## TiGeSi, (010) film, about 8 Å thick (on the ordered crystal's own axes), with Ta for the outermost Ge
PW91 results
work function: 3.2 eV

## BaSi (Cmcm), (100)-oriented surface, 7.6 Å thick
DFT-PBE results
work function: 3.1 eV

## CaZrCo4Si4 (C2/m), (010)-oriented surface, 3.8 Å thick
DFT-PBEsol results
work function: 4.3 eV

## SbVTeSe3, two-dimensional (2D) nanosheet
DFT-PBEsol results
remark: doubtful
work function: 5.1 eV

## HfNiGeSi (P21/m), (010)-oriented surface, 3.7 Å thick
DFT-PBE results
work function: 4.4 eV

## Ge3S2Se3Te, two-dimensional (2D) nanosheet
DFT-PBE results
work function: 5.5 eV

## 3R graphite (C), two-dimensional (2D) nanosheet, thickness of 2 layers
DFT-HSE06 results
remark: doubtful
work function: 4.3 eV
expt.: C (graphene): work function 4.5 eV (monolayer, neutral graphene)

## GaTe, neutral antisite Ga on the Te sublattice in a sheet, supercell of 36 atoms
DFT-PBEsol results
remark: doubtful
work function: 4.7 eV

## Fe2Si (I4/mmm), (001)-oriented surface, 8.8 Å thick
WC results
work function: 4.6 eV

## Mn3Sn (P63/mmc), (0001)-oriented surface, 6.5 Å thick
DFT-PBE results
work function: 4.3 eV

## Ag, (0001) film, about 10 Å thick, with Au for the outermost Ag
RPBE+D3+SOC results
work function: 4.9 eV

## C54 TiSi2, (010)-oriented surface, 6.1 Å thick
DFT-PBEsol results
work function: 4.7 eV
expt.: TiSi2 (Fddd): work function 3.95 eV

## Ta2VC3, (001) film, about 14 Å thick ({110} on the underlying cubic axes), with Mo for the outermost Ta
DFT-PBE results
work function: 4.3 eV

## rock-salt HfC, (001)-oriented surface, 9.2 Å thick
WC results
work function: 3.8 eV
expt.: HfC (Fm-3m): work function 3.4 eV

## Ni9Al2Ge (P-3m1), (0001) surface, 18.3 Å film
DFT-PBEsol results
work function: 5.0 eV

## WSSe, Se-site I in a sheet, 1 out of 12
rSCAN results
remark: doubtful
work function: 4.4 eV

## AuIn4 (C2/m), (100) surface, 12.3 Å film
DFT-PBEsol results
work function: 4.2 eV

## TiRuO4 (Cmmm), (010)-oriented surface, 6.6 Å thick
DFT-r2SCAN results
work function: 5.7 eV

## rutile MoO2 (P42/mnm), (001) surface, 5.4 Å film
DFT-PBEsol results
work function: 4.3 eV
expt.: MoO2 (P21/c): work function 5.9 eV (photoemission spectroscopy)

## NaLiTi2O4 (C2/m), (010)-oriented surface, 5.8 Å thick
DFT-PBEsol results
work function: 2.5 eV

## WGe2 (I4/mmm), (001)-oriented surface, 4.1 Å thick
DFT-r2SCAN results
work function: 4.6 eV

## PtCu, film, in (11-20) orientation,, approximately 10 Å thick, {110} in cubic notation, with cobalt replacing the outermost copper
DFT-PBE results
work function: 4.7 eV

## Hf2S2SeTe (Pm), two-dimensional (2D) nanosheet, thickness of 2 layers
PBE+D3(BJ) results
remark: doubtful
work function: 4.9 eV

## rock-salt YBi, (001)-oriented surface, 18.7 Å thick
DFT-PBEsol results
work function: 4.1 eV

## MgPd, film, in (110) orientation,, thickness ~9 Å, Al replacing the outermost Mg atoms
DFT-PBE results
work function: 4.8 eV

## CoSi, film, in (001) orientation,, around 9 Å in thickness
DFT (LDA) results
work function: 4.8 eV

## WMoTe4 (Pmn21), sheet, 2 layers
DFT (LDA) results
remark: doubtful: the result may have an error that comes from the set-up or the analysis
work function: 4.7 eV

## NbTaC2 (P4/mmm), (110)-oriented surface, 11.1 Å thick
DFT-PBE results
work function: 3.7 eV

## RuNi (P4/mmm), (110)-oriented surface, 9.2 Å thick
DFT-PBE results
work function: 4.8 eV

## B20-type MnGe, (001)-oriented surface, 4.7 Å thick
DFT-PBEsol results
work function: 4.4 eV

## HfNbCN (R3m), (11-20)-oriented surface, 7.9 Å thick
DFT-PBEsol results
work function: 3.5 eV

## NaFeAs (P4/nmm), (100)-oriented surface, 9.7 Å thick
DFT-PBE results
remark: doubtful
work function: 3.4 eV
expt.: NaFeAs (P4/nmm): work function 2.45 eV (on the (001) face, by laser photoemission, on a cleaved crystal)